Computed values

- rhombohedral GeSi7 [R3m, No. 160], +3% strain applied along the [0001] axis: DFT-PBEsol lattice constant a 3.843 Å, lattice constant c 38.94 Å, density 2.692 g/cm³, mean distance to the nearest neighbour 2.372 Å, shortest distance from Si to its first shell of neighbours 2.366 Å, longest distance from Si to its first shell of neighbours 2.446 Å
- trigonal Mg2CdPAs [P3m1, No. 156]: SevenNet-l3i5 (machine-learned potential) volume 21.3 Å³ per atom
- hexagonal V3S4 [P63/m, No. 176], -0.8% strain applied along the [11-20] axis: DFT (r2SCAN) volume 16.5 Å³ per atom; vs measured: unstrained V3S4 (P63/m): volume 16.89 Å³/atom (100 K, diffraction)
- AlNbC2 [P63mc], on the lattice of GaNbC2: DFT-PBEsol electron effective mass 0.35 electron masses
- tetragonal TiNiCuAl [P4mm, No. 99]: DFT-PBE (remark: without LO-TO splitting) highest zone-center phonon 287 cm⁻¹
- BaFCl [P4/nmm]: PBE+D3 hole mass (harmonic mean over directions) 1.732 m_e
- Ga2TeSe [P3m1]: HSE06@PBE calculated band gap 0.62 eV; vs measured: GaTe0.5Se0.5 (alloy, monoclinic, C2/m): band gap 1.8 eV (nanostructure, photoluminescence)
- Li4Mg [C2/m], +3% biaxial strain in the (001) plane: DFT-PBEsol volume 21.1 Å³ per atom
- orthorhombic GeSi3 [Pmm2, No. 25], at p = 3 GPa: GFN1-xTB (tight binding) calculated smallest direct gap 0.353 eV
- orthorhombic Ti2N2O [Cmc21, No. 36]: MACE-MPA-0+D3(BJ) (machine-learned potential) bulk modulus 30 GPa
- AuInS2, sheet: PW91 (remark: doubtful) work function 4.42 eV
- trigonal CoAuCu [P3m1, No. 156], at p = 2.5 GPa: DFT-PBE magnetic moment 0.00 μB per atom
- monoclinic CoNi3SiGe3 [Pm, No. 6], sheared by +4.5% between the [100] and [010] axes: WC density of states within about 0.2 eV of the Fermi level 0.301 states/eV per atom
- PbZrO3 [Amm2], -3% biaxial strain in the (100) plane: RPBE volume 14.8 Å³ per atom; vs measured: unstrained PbZrO3 (Amm2): volume 14.36 Å³/atom (diffraction)
- ZrPdSn [F-43m]: hybrid DFT (HSE06) calculated band gap 0.70 eV
- orthorhombic TiVP2 [Imm2, No. 44], +1.6% isotropic strain within the (010) plane: SevenNet-0 (machine-learned potential) energy relative to the unstrained cell 3.950 meV/atom, mean in-plane stress, positive in tension 2.702 GPa
- cubic InN: GFN1-xTB (tight binding) Vickers hardness (empirical estimate) 4.655 GPa, longitudinal speed of sound in a polycrystal 4.393 km/s, transverse speed of sound in a polycrystal 2.240 km/s, elastic Debye temperature 288.3 K; vs measured: InN (P63mc): nanoindentation hardness 8.8 GPa (295 K, nanoindentation on the basal faces); InN (wurtzite, P63mc): Debye temperature 660 K (calorimetric, calorimetry)
- Nb2WMo [P2/m], -3.6% biaxial strain in the (100) plane, other dimensions held: DFT (LDA) calculated band gap 0.00 eV
- orthorhombic Pb2CoVO6 [Pmm2, No. 25]: RPBE (remark: doubtful: it includes the strain energy of another functional's geometry) formation energy -1.38 eV per atom
- rhombohedral Li2TaNbO6 [R-3, No. 148], +2.4% strain applied along the [1-100] axis: DFT-PBE volume 11.0 Å³ per atom
- NiAs-type MoN [P63/mmc, No. 194], -4.5% [1-100] uniaxial strain, lateral dimensions fixed: PET-OMAD-S (machine-learned potential) (remark: without LO-TO splitting) highest zone-center phonon 694 cm⁻¹
- orthorhombic K4Cu3FeF12 [Amm2, No. 38]: PBE+U formation energy -2.50 eV per atom
- rhombohedral PbCdS2 [R3m, No. 160]: HSE06@PBE calculated smallest direct gap 2.447 eV
- La2NP [R-3m], -4.5% biaxial strain in the (0001) plane: DFT (LDA) density of states within about 0.2 eV of the Fermi level 0.255 states/eV per atom, mean Fermi velocity 3.395 10⁵ m/s
- tetragonal BaCaZr2O6 [I-42m, No. 121]: DFT-PBEsol volume 13.7 Å³ per atom
- rhombohedral MgZnO2 [R3m, No. 160]: rSCAN volume 11.8 Å³ per atom
- trigonal Al3PAsSb [P3m1, No. 156], +1% strain applied along the [11-20] axis: DFT-PBE volume 24.8 Å³ per atom
- monoclinic HfTi3O8 [P2/m, No. 10], -1% isotropic strain within the (100) plane: DFT (LDA) (remark: doubtful) electron effective mass 0.91 electron masses
- hexagonal Zr4AlN3 [P63/mmc, No. 194]: MACE-MPA-0 (machine-learned potential) lowest optical phonon at the zone centre (negative if imaginary) 46.09 cm⁻¹
- FeCo2Pt [Cm], -1.5% uniaxial strain along [001]: DFT-PBE lattice constant a 8.982 Å, lattice constant b 5.304 Å, lattice constant c 6.261 Å, density 12.32 g/cm³, mean distance to the nearest neighbour 2.513 Å, shortest distance from Co to its first shell of neighbours 2.467 Å
- rock-salt InTe, at p = 2 GPa: DFT-PBEsol volume 27.9 Å³ per atom; vs measured: InTe (Fm-3m) at ambient pressure: volume 29.22 Å³/atom (diffraction)
- trigonal NbZrTaO6 [P3m1, No. 156]: DFT (LDA) density of states within about 0.2 eV of the Fermi level 0.756 states/eV per atom